DFT results

PET-MAD-S 1.6 (machine-learned potential) gives LiBC5 in Amm2 a volume per atom of 9 Å³ per atom.
GGA-PBEsol predicts that greenockite (cadmium sulfide) has a volume per atom of 25 Å³ per atom. Experiment gives CdS (P63mc) a volume of 25.12 Å³/atom (diffraction).
PET-MAD-S 1.6 (machine-learned potential) gives Sc2AlGaN4 in Cm a volume per atom of 10 Å³ per atom.
GGA-PBEsol predicts that Cd6Mg5HgS6Te6 in P31m has a volume per atom of 29 Å³ per atom.
GGA-PBE predicts that Sn3Sb2As in Immm has a volume per atom of 28 Å³ per atom.
PET-OMAD-S+D3(BJ) (machine-learned potential) predicts that BiSb3Se2Te4 in Cm has a volume per atom of 28 Å³ per atom.
GGA-PBEsol gives Pb2Si4C5Ge in Cm a volume per atom of 14 Å³ per atom.
GGA-PBEsol gives FePt3Ni2 in P4/mmm a volume per atom of 13 Å³ per atom.
GGA-PBEsol gives Sc6AlInN8 in P2 a volume per atom of 11 Å³ per atom.
PET-OMAD-S (machine-learned potential) predicts that InGaPAs in Cm has a volume per atom of 24 Å³ per atom.
PET-OMAD-S (machine-learned potential) gives Hg3In in Pmmn a volume per atom of 24 Å³ per atom.
SevenNet-l3i5 (machine-learned potential) predicts that LaScTa2O8 in C222 has a volume per atom of 15 Å³ per atom.
CHGNet 0.3.0 (machine-learned potential) gives CoNiZr2O6 in R3 a volume per atom of 12 Å³ per atom.
GGA-PBEsol predicts that cesium strontium bromide in Cm has a volume per atom of 41 Å³ per atom.
GGA-PBE predicts that Cu2NiSn in Cmcm has a volume per atom of 14 Å³ per atom. In the lab, Cu2NiSn (Fm-3m) shows a volume of 13.26 Å³/atom (diffraction).
GGA-PBE predicts that InGaTe5 in I-4 has a volume per atom of 35 Å³ per atom.